Simulation summary

We ran DFT-HSE06 on rhombohedral K2CdSnBr6 [R3] and found that its computed smallest direct gap is 3.045 eV.

We ran DFT-HSE06 on Hg3Te2Cl2 [I213] and found that its computed smallest direct gap is 2.915 eV. When it is measured, the smallest direct gap is 2.82 eV (295 K, absorption edge).

When trigonal HfZr2SiC4 [P3m1] (+1.5% (11-20) biaxial strain, out-of-plane dimension fixed) is calculated with GLLB-SC, the computed smallest direct gap is 1.865 eV.

When rhombohedral LiIrSe2 [R-3m] (+1.5% (11-20) biaxial strain) is calculated with GLLB-SC, the computed smallest direct gap is 1.595 eV.

When rhombohedral InGa4Sb5 [R3m] (+1.2% (0001) biaxial strain) is calculated with PBE0, the computed smallest direct gap is 0.814 eV, the energy relative to the unstrained cell is 3.250 meV/atom and the mean in-plane stress, positive in tension is 1.423 GPa.

We ran MN15 on RbAgSe [P63/mmc] (on the lattice of RbAgS) and found that its computed smallest direct gap is 2.435 eV.

When tetragonal WSiO4 [I4_1md] is calculated with AM05, the computed smallest direct gap is 0.412 eV.

When rhombohedral Li2MgZnH6 [R3] is calculated with r²SCAN+D4, the computed smallest direct gap is 3.085 eV.